DFT results

SCAN predicts that I5 La1 O16 V1 (P2₁/c, no. 14) has a spin moment of V of 0.71 μB.
r2SCAN0 predicts that cubic vanadium(II) oxide has a spin moment of V of 2.23 μB.
vdW-DF2 predicts that Ru2VGe (Fm-3m) has a spin moment of V of 0.99 μB.
LDA predicts that C15 ZrV2 (Fd-3m) has a spin moment of V of 0.00 μB.
PBE0 predicts that tetragonal pentavanadium trisilicide has a spin moment of V of 0.00 μB.
BEEF-vdW predicts that D022 VPt3 (I4/mmm) has a spin moment of V of 1.07 μB and a spin moment of Pt of 0.07 μB. Measurements on VPt3 (phase not stated) find an ordered moment of 1 μB (for V, 1.7 K, atomically ordered).
SCAN predicts that rhombohedral vanadium trioxide has a spin moment of V of 1.40 μB. Experimentally, it has an ordered moment of 1.2 μB (for V).
rVV10 predicts that MoPt2-type VPt₂ has a spin moment of V of 0.00 μB.
vdW-DF2 predicts that Rh2 Sn1 V1 (I4/mmm, no. 139) has a spin moment of V of 1.31 μB.
vdW-DF-cx gives cubic GaV₄S₈ a spin moment of V of 0.14 μB. Measurements on GaV4S8 (rhombohedral lacunar spinel, R3m) find an ordered moment of 0.22 μB (for V, 1.5 K, powder neutron diffraction).
r²SCAN gives V6O13 (C2/m) a spin moment of V of 0.76 μB.
AM05 gives lacunar spinel GaV₄Se₈ (F4̄3m, no. 216) a spin moment of V of 0.21 μB.
RPBE predicts that vanadium trichloride (R3̄, no. 148) (remark: it relaxed far from the starting structure) has a spin moment of V of 1.80 μB.
revPBE gives vanadium metal (Im3̄m, no. 229) a spin moment of V of 0.00 μB.
optB86b-vdW gives VOCl (Pmmn) a spin moment of V of 1.45 μB. In the lab, it shows an ordered moment of 1.3 μB (for V, 2 K, neutron powder diffraction).
r2SCAN0 predicts that CdI2-type vanadium dichloride (P3̄m1, no. 164) has a spin moment of V of 2.52 μB.
r2SCANh gives Au2 V1 (Cmcm, no. 63) a spin moment of V of 2.35 μB.
HSE06 predicts that full-Heusler Ru₂VSi has a spin moment of V of 1.05 μB.
r²SCAN gives A15 V₃Sn (Pm3̄n, no. 223) a spin moment of V of 1.53 μB.
r2SCANh predicts that vanadyl molybdate (P4/n, no. 85) has a spin moment of V of 0.66 μB. In experiments on it, the ordered moment is 0.41 μB (for V, 2 K, neutron powder diffraction).
r2SCAN0 gives rock-salt VN (Fm-3m) a spin moment of V of 1.43 μB.
HSE06 gives C40 vanadium disilicide a spin moment of V of 0.42 μB.
rVV10 gives D022 VNi₃ a spin moment of V of 0.00 μB and a spin moment of Ni of 0.00 μB.
BEEF-vdW gives VCo3 (P63/mmc) a spin moment of V of 0.84 μB and a spin moment of Co of 1.02 μB.